First-principles data

## GaSnTe [R-3m], sheet, 2 layers
r2SCAN+D3(BJ) results
work function: 4.38 eV

## ScZr2N3 (scandium zirconium nitride) [P-3m1, no. 164], (10-10) facet, 5.5-Å-thick slab
DFT-r2SCAN results
surface energy: 3.09 J/m²

## Ca5MnSe6 (calcium manganese selenide) [C2/m, no. 12], selenium-site bromine (BrSe) (site 2 of 2), 1 of 18 replaced
DFT (LDA) results
computed widest gap near the Fermi level: 1.326 eV
computed gap between filled and empty levels: 0.000 eV

## Pt5Se7Te3 [P1], P substituting for Te (site 3 of 3), 1 in 6
HSE06+D3(BJ) results
remark: doubtful: it includes the strain energy of another functional's geometry
substitution energy: 0.27 eV

## orthorhombic SmVO3
DFT-PBEsol results
computed band gap: 0.00 eV

## CdZnS2 (cadmium zinc sulfide) [Pna2_1, no. 33], (110) facet, 10.3-Å-thick slab
WC results
computed smallest direct gap: 1.504 eV

## CoIn8 intermetallic [P-62m, no. 189]
PET-OMat-S (machine-learned potential) results
volume: 24.6 Å³ per atom

## Mg3Se2Te [Cm, no. 8]
DFT-r2SCAN results
volume: 28.5 Å³ per atom

## Pt3Zn2 [R-3m], (10-11) surface, 9.7 Å film
DFT-HSE06 results
remark: doubtful: it includes the strain energy of another functional's geometry
surface energy: 1.70 J/m²

## Y4Ag intermetallic [I4/mmm, no. 139]
SevenNet-l3i5 (machine-learned potential) results
elastic constant C44: 21.08 GPa
Poisson's ratio (Hill average): 0.328
longitudinal speed of sound in a polycrystal: 3.683 km/s
transverse speed of sound in a polycrystal: 1.864 km/s
elastic Debye temperature: 201.4 K

## CaCu2Ga3 intermetallic [P6/mmm, no. 191]
vdW-DF2 results
density of states within about 0.4 eV of the Fermi level: 0.278 states/eV per atom

## Mn5Co6Si (manganese cobalt silicide) [Immm, no. 71], (001) facet, 11.9-Å-thick slab
DFT-PBEsol results
work function: 4.89 eV

## FePd3 intermetallic [I4/mmm, no. 139], neutral vacant palladium site (VPd) (site 1 of 3), 32-atom host supercell
DFT-r2SCAN results
density of states within about 0.4 eV of the Fermi level: 0.638 states/eV per atom
spin polarisation near the Fermi level: -43.18 %
net spin moment of the cell: 34.54 μB
largest spin moment on one atom: 3.581 μB

## Li2H8AsPC2O6 [P2_1, no. 4]
DFT (LDA) results
remark: doubtful: it includes the strain energy of another functional's geometry
energy of formation: -1.28 eV per atom

## Ti4N (titanium nitride) [Cmmm, no. 65]
DFT-HSE06 results
density of states within about 0.4 eV of the Fermi level: 0.392 states/eV per atom

## BaY2S3 (barium yttrium sulfide) [P-3m1, no. 164]
vdW-DF-cx results
density of states within about 0.4 eV of the Fermi level: 0.376 states/eV per atom

## La2AuGe (lanthanum gold germanide) [P4/mmm, no. 123], (110) facet, 7.7-Å-thick slab
DFT-r2SCAN results
mean distance to the nearest neighbour: 3.114 Å
distance between the film's outermost nuclei: 5.776 Å
shortest distance between two atoms: 3.062 Å

## MnFe3Co4Ni8 intermetallic [Pmm2, no. 25]
DFT-PBEsol results
density of states within about 0.4 eV of the Fermi level: 0.963 states/eV per atom
spin polarisation near the Fermi level: -23.75 %
largest spin moment on one atom: 3.067 μB

## RuCo4Ni3 intermetallic [Pmm2, no. 25], (110) facet, 8.1-Å-thick slab
DFT-r2SCAN results
net moment: 1.43 μB per atom

## Mg5In6Al [Immm], (001) surface, 13.6 Å film
DFT-HSE06 results
work function: 3.97 eV

## Ca3Pd2Au, (110) film, about 7 Å thick, with Cu for the outermost Au
DFT-r2SCAN results
density of states within about 0.2 eV of the Fermi level: 0.314 states/eV per atom

## AgNi2AsO6 [R3, no. 146], neutral vacant arsenic site (VAs), 40-atom host supercell
MS1 results
net spin moment of the cell: 9 μB
largest spin moment on one atom: 1.654 μB

## (110) Heusler ZrNi2Ga surface, 10.7-Å-thick slab
LDA (VWN) results
computed band gap: 0.00 eV
measured: bulk ZrNi2Ga (Fm-3m): band gap = 0 eV (a metal, no gap)

## Cs2KTiF6 (cesium potassium titanium fluoride) [Fm-3m, no. 225], neutral vacant cesium site (VCs), 30-atom host supercell
DFT-PBEsol results
density of states within about 0.4 eV of the Fermi level: 0.446 states/eV per atom
spin polarisation near the Fermi level: 79.28 %
net spin moment of the cell: 2 μB
largest spin moment on one atom: 0.576 μB